Simulation summary

hexagonal LuOs3Be2 (P6/mmm, hexagonal), spin polarization neglected | r2SCAN | bulk modulus B 215 GPa
rhombohedral manganese diboride (MnB2) (R-3m, rhombohedral) | r2SCAN | bulk modulus B 185 GPa; vs measured: MnB2 (P6/mmm): bulk modulus = 169.9 GPa (powder, X-ray diffraction in a diamond anvil cell)